Q: What does HSE06+D3 give for stolzite (WPbO4) (remark: D3 may have made this false)?
A: The calculated band gap is 4.40 eV.
Experimentally, it has a band gap of 4.7 eV (thermoluminescence and photocurrent).

Q: What does optB86b-vdW give for CrCl2 (Pnnm)?
A: The calculated band gap is 0.83 eV.

Task: estimate the r2SCAN result for B1 PbSe.
Answer: calculated band gap 0.67 eV
When it is measured, the band gap is 0.28 eV (300 K).

Task: estimate the vdW-DF-cx result for 1T-VCl2.
Answer: calculated band gap 1.42 eV

Q: What does HSE06 with spin-orbit coupling give for orthorhombic In2Te3 (Imm2) (geometry: r2SCAN-rVV10)?
A: The calculated band gap is 0.85 eV.
When In2Te3 (α, F-43m) is measured, the band gap is 1.2 eV (0 K).

Q: What does r2SCAN+D4 give for phenacite-type Ge3N4?
A: The calculated band gap is 2.75 eV.

Task: estimate the r2SCAN0 result for lorándite TlAsS2.
Answer: calculated band gap 3.28 eV
When it is measured, the band gap is 1.8 eV (lorandite).

Task: estimate the SCAN result for cubic CdO (Fm-3m).
Answer: calculated band gap 0.00 eV
Measurements on CdO (Fm-3m) find an optical gap of 2.2 eV.